| Compound | Symmetry | measured | Method | Result |
|---|---|---|---|---|
| Sc5Si2As | No. 140 | - | DFT-r2SCAN | magnetic polarization J 0.17 T; spin polarization at the Fermi level 52 % |
| Ba3LaCd4 | No. 123 | - | DFT-r2SCAN | magnetic polarization J 0.011 T; spin polarization at the Fermi level -2 % |
| Ti4Mn2Ga3C3 | No. 15 | - | DFT-r2SCAN | magnetic polarization J 0.39 T; spin polarization at the Fermi level 17 % |
| SrScSb | P4/nmm | - | r2SCAN+rVV10 | magnetic polarization J 0.22 T; spin polarization at the Fermi level -23 % |
| Eu3Mg5Ge5 | No. 62 | - | DFT-r2SCAN | magnetic polarization J 0.83 T; spin polarization at the Fermi level 59 % |
| AgCu2PuCl8 | No. 2 | - | r2SCAN+rVV10 | magnetic polarization J 0.12 T |
| ScRuCu2 | No. 123 | - | DFT-r2SCAN | magnetic polarization J 0.11 T; spin polarization at the Fermi level -20 % |
| SrEu(CN2)Br2 | No. 8 | - | DFT-r2SCAN | magnetic polarization J 0.51 T |
| Ca5Ga3 | No. 140 | - | DFT-r2SCAN | magnetic polarization J 0.009 T; spin polarization at the Fermi level 12 % |
| CeCuSn | P63/mmc | saturation moment per atom = 0.3333 μB (in a saturating field, 5 K, VSM magnetisation at 80 kOe) | DFT-r2SCAN | magnetic polarization J 0.17 T; spin polarization at the Fermi level 43 % |
| CaFePuO6 | No. 163 | - | r2SCAN+U | magnetic polarization J 0.58 T |
| TiMnCoSn | No. 216 | - | DFT-r2SCAN | magnetic polarization J 0.77 T; spin polarization at the Fermi level -65 % |
| Y6FeI10 | No. 2 | - | r2SCAN+rVV10 | magnetic polarization J 0.038 T |
| Y3Mg4 | No. 139 | - | DFT-r2SCAN | magnetic polarization J 0.027 T; spin polarization at the Fermi level -1 % |
| EuAl2Ge2 | No. 164 | saturation moment per atom = 1.4 μB (trigonal CaAl2Si2-type, single crystal, 2 K, isothermal magnetization) | DFT-r2SCAN | magnetic polarization J 0.73 T; spin polarization at the Fermi level 72 % |
| Sr2VF7 | No. 14 | - | r2SCAN+U | magnetic polarization J 0.18 T |